First-principles data

formula, space group, method, result, experiment
Sr2FeSbO6, P21/c, DFT-HSE06, computed least direct gap 3.48 eV; computed band gap with spin-orbit coupling 3.47 eV, -
FeWN2, P63/mmc, DFT-HSE06, computed least direct gap 1.53 eV, -
Ag3BiSb2S6, P-1, DFT-r2SCAN, computed least direct gap 1.46 eV; computed band gap with spin-orbit coupling 1.11 eV, -
hexagonal Al4SiC4, -, GW (G0W0 from r2SCAN), computed least direct gap 2.92 eV; quasiparticle weight at valence top 0.79; quasiparticle weight at conduction bottom 0.81, "smallest direct gap 3.2 eV (hexagonal wurtzite-type Al4SiC4, phase modulated spectroscopic ellipsometry)"
Ag2GeSiTe4, Fmm2, DFT-HSE06, computed least direct gap 0.64 eV; computed band gap with spin-orbit coupling 0.42 eV; computed least direct gap with spin-orbit coupling 0.60 eV, -
HgWO3F2, P21/m, DFT-r2SCAN, computed least direct gap 3.95 eV; computed band gap with spin-orbit coupling 3.56 eV, -
C20H24N2O14Rb2, P-1, DFT-HSE06, computed least direct gap 2.83 eV; computed band gap with spin-orbit coupling 2.55 eV, -
InIrSe3, C2/m, DFT-HSE06, computed least direct gap 0.83 eV; computed band gap with spin-orbit coupling 0.73 eV; computed least direct gap with spin-orbit coupling 0.82 eV, -